Computed values

| Formula | Symmetry | observed | Theory | Average volume per atom [Å³/atom] |
|---|---|---|---|---|
| ordered Sn$_{0.125}$Ge$_{0.125}$Si$_{0.75}$ | Cm | - | PBEsol | 22 |
| TaSe$_2$ | P6$_3$/mmc | volume 21.58 Å³/atom (diffraction) | PBE+D3(BJ) | 21 |
| AuCu3-type ScIn$_3$ | - | volume 22.18 Å³/atom (diffraction) | MACE-MPA-0 (machine-learned potential) | 23 |
| wurtzite MgSe | - | - | PET-MAD-S 1.6 (machine-learned potential) | 26 |
| PdZnAl$_4$ | I422 | - | PET-OMAD-S (machine-learned potential) | 16 |
| half-Heusler DyNiSb | - | volume 20.92 Å³/atom (diffraction) | r²SCAN | 21 |
| In$_4$Al$_2$B$_2$SbAs$_7$ | Amm2 | - | r²SCAN | 24 |
| YTaO$_4$ | P2/c | volume 12.22 Å³/atom (diffraction) | LDA | 12 |